We ran LDA on the ordered In0.4Ga0.2Al0.4As(010) surface [#8] (4.1 Å film) and found that its E_vac − E_CBM is 3.71 eV.
We ran r²SCAN on Sb substituting for S (site 1 of 2) in LiHS [Pmc21] (1 in 8) and found that its length of lattice vector b is 4.158 Å, its c is 7.896 Å, its mean nearest-neighbor distance d_NN of the dopant site is 1.710 Å and its per-atom volume change ΔV/V_0 is 6.524 %.
We ran PBE+D3(BJ) on a Sb-for-Se substitution (Sb_Se) (site 2 of 3) in ordered W0.5Mo0.5S1.25Se0.75 [#156] (16.7% Sb) (remark: doubtful) and found that its total spin moment m_s of the cell is 0.344 μB and its maximum atom-resolved spin moment is 0.165 μB.
When an As-for-Te substitution (As_Te) (site 3 of 4) in ordered W0.75Mo0.25SeTe [#6] (1 in 8) is calculated with LDA (remark: doubtful: it includes the strain energy of another functional's geometry), the energy of substitution is 0.42 eV.
When the delta-hafnium(III) nitride(001) surface (11.3 Å film) is calculated with PBE+rVV10L (remark: doubtful: it includes the strain energy of another functional's geometry), the surface formation energy is 1.82 J/m².
When the zincblende Si0.5Ge0.5(110) surface [#216] (9.8 Å film, hydrogen-capped) is calculated with GGA-PBE, the E_vac − E_CBM is 3.12 eV.
We ran GGA-PBE on a Se-for-As substitution (Se_As) (site 1 of 2) in Ga2NAs [#156] (1 in 8) and found that its length of lattice vector a is 3.665 Å, its c is 12.10 Å and its ⟨d_NN⟩ (dopant site, 4-fold coordination) is 2.496 Å.
We ran r²SCAN on the TaNbO5(010) surface [#8] (7.7 Å film) and found that its E_vac − E_CBM is 3.95 eV.
When a sheet of In2SeS [P63mc] (3 layers) is calculated with PBE+D3(BJ) (remark: doubtful), the ionization potential (IP) is 5.50 eV.
When Cl substituting for N (next to 2 Hf and 4 Zr) in HfZr3N4 [Imm2] (6.25% Cl) is calculated with r²SCAN, the length of lattice vector a is 3.198 Å, the length of lattice vector b is 11.11 Å, the c is 5.541 Å, the ⟨d_NN⟩ (dopant site, 6-fold coordination) is 2.479 Å and the per-atom volume change ΔV/V_0 is 2.963 %.
When Hg7S2Te5 [#8] is calculated with LDA, the computed energy band gap is 0.00 eV.
We ran LDA on a two-dimensional structure of SnPtSe4 [#10] (1 layer) and found that its computed minimum vertical band gap is 1.257 eV.
We ran GGA-PBE on the zincblende gallium monophosphide(110) surface (17.5 Å film) and found that its ionization potential (IP) is 5.29 eV. Experiment gives it an ionisation energy of 6.01 eV ((110) face).
When the (110) surface of hafnium(IV) silicate (HfSiO4) [#216] (8.7 Å film) is calculated with GGA-PBE, the surface formation energy is 1.52 J/m².
We ran GGA-PBE on an Ag substitutional (Ag_Li) in elemental lithium (Li) [#164] (1 in 72) and found that its density of states within about 0.4 eV of the Fermi energy is 0.463 states/eV per atom.
When a neutral Ga-on-As antisite in zinc-blende GaAs [F-43m] (54-atom cell) is calculated with GGA-PBE (remark: doubtful: the moment doesn't fit the electron count, so bands are partly filled on this k-mesh), the total spin moment m_s of the cell is 0.750 μB and the maximum atom-resolved spin moment is 0.066 μB.